Calculated properties

| Crystal | Space group | System | expt. | Method | Remark | Result |
|---|---|---|---|---|---|---|
| MgPt$_2$Al | P4/mmm | uniaxial strain ∥ [001]: +1% | - | r2SCAN | - | lattice parameter a 2.897 Å; c-axis length 7.146 Å; calculated density 12.23 g cm⁻³; mean NN distance 2.664 Å; shortest Mg–neighbor distance in the first coordination shell 2.836 Å; maximum first-shell bond length around magnesium 2.897 Å |
| WNi$_5$Al$_4$ | P4/mmm | -1.5% equibiaxial strain in (001) | - | PBEsol | - | mean density of states in a window of roughly ±0.2 eV centred on E$_F$ 0.577 states/eV per atom; average in-plane stress (tensile positive) -2.845 GPa |
| La$_4$Sc$_4$Ge$_4$CN | Cmmm | uniaxial strain ∥ [100]: +0.8% | - | r2SCAN | - | maximum first-shell bond length around scandium 2.246 Å; average transverse strain -0.131 % |
| Sr4SSe3 | P4/mmm | - | - | HSE06 | - | lattice parameter a 4.397 Å; c-axis length 12.43 Å; calculated density 4.280 g cm⁻³; mean NN distance 3.076 Å |
| 21R-SiC | R3m | at 2 GPa | SiC (α, P63mc) at ambient pressure: hole mass = 1 m_e (weighted average) | revTPSS | - | reciprocal of the direction-averaged inverse hole effective mass 0.623 m₀ |
| PdNiInSn | P4mm | uniaxial strain ∥ [001]: -2.4% | - | vdW-DF2 | - | atomic volume 21.1 Å3/atom |
| HfMnRhFe | F-43m | - | - | PBEsol | - | mean density of states in a window of roughly ±0.4 eV centred on E$_F$ 0.848 states/eV per atom; electron spin polarization in an energy window around E$_F$ 33.17 %; largest single-site spin moment (m$_{max}$) 3.127 μ_B |
| Co$_5$AlSi$_4$ | P4/mmm | - | - | r2SCAN | - | atomic volume 10.7 Å3/atom |
| C$_4$H$_{10}$Br$_2$CuN$_{10}$ | P-1 | at 4 GPa | C4H10Br2CuN10 (P-1) at ambient pressure: volume = 11.06 Å³/atom (295 K, diffraction) | r2SCAN+D3(BJ) | - | atomic volume 9.2 Å3/atom |
| Mg$_4$ZnSeTe$_4$ | Cm | +2.25% equibiaxial strain in (001) | - | HSE06 | - | calculated bandgap energy 2.76 eV |
| In$_2$TeO$_6$ | Cmce | cell parameters taken from Bi$_2$TeO$_6$ | - | HSE06 | - | calculated bandgap energy 0.59 eV |
| Cu2CdSnTe4 | I-42m | - | - | r2SCAN | - | atomic volume 30.3 Å3/atom |
| T′-La2CuO4 | I4/mmm | +1.6% biaxial strain in the (100) plane | - | MACE-MPA-0 (machine-learned potential) | - | E$_{strain}$ 4.103 meV/atom; average in-plane stress (tensile positive) 2.745 GPa |
| Ta5CrMn6 | Immm | - | - | MACE-MPA-0 (machine-learned potential) | - | atomic volume 13.9 Å3/atom |
| ZrTa3Si2C6 | P3m1 | - | - | BLYP | doubtful: it includes the strain energy of another functional's geometry | E$_f$ -0.17 eV atom⁻¹ |
| La$_2$Sb$_4$O$_8$BrCl | I4/mmm | - | - | PBEsol | - | polycrystalline shear modulus in the Voigt-Reuss-Hill approximation 35.59 GPa; Hill-averaged Young's modulus 92.30 GPa; C$_{11}$ 209.7 GPa; C$_{12}$ 43.99 GPa; C$_{13}$ 34.06 GPa |
| 1T-HfSe$_2$ | - | uniaxial strain ∥ [0001]: +3% | - | rev-vdW-DF2 | - | electron effective mass m* 0.41 m₀ |
| TiTe$_3$ | P4/mmm | +2% equibiaxial strain in (110) | - | r2SCAN | - | atomic volume 29.9 Å3/atom |
| BaCa$_3$Ge$_4$O$_{12}$ | Pm | -3.6% (100) biaxial strain, out-of-plane dimension fixed | - | PBEsol | - | mean NN distance 1.959 Å; shortest Ca–neighbor distance in the first coordination shell 2.306 Å; maximum first-shell bond length around calcium 2.614 Å |
| Rb$_2$TeCl$_4$Br$_2$ | I4/mmm | cell parameters taken from Cs$_2$TeCl$_4$Br$_2$ | - | HSE06 | - | electron effective mass m* 0.62 m₀ |
| NaBrF$_6$ | R-3m | - | - | RS-DDH | - | calculated direct gap E$_g$,dir 7.016 eV |
| Mn$_6$S$_4$SeTe | Cm | - | - | BEEF-vdW | not the ground state; doubtful: it includes the strain energy of another functional's geometry | E$_f$ -0.53 eV atom⁻¹ |
| Hf$_4$NbN$_4$ | I4/m | - | - | PET-OMAD-S (machine-learned potential) | without LO-TO splitting | ω$_{max}$(Γ) 589 cm-1 |
| Co$_4$CdIn$_3$ | P4/mmm | cell parameters taken from Co$_4$ZnIn$_3$ | - | PBEsol | - | C$_{33}$ 262.7 GPa; C$_{44}$ 117.9 GPa; Poisson's ratio (Voigt–Reuss–Hill average) 0.321; longitudinal sound speed in the polycrystalline material 5.343 km s⁻¹; transverse acoustic velocity v$_T$ in polycrystalline form 2.744 km s⁻¹; θ$_D$ from elastic constants 382.4 K |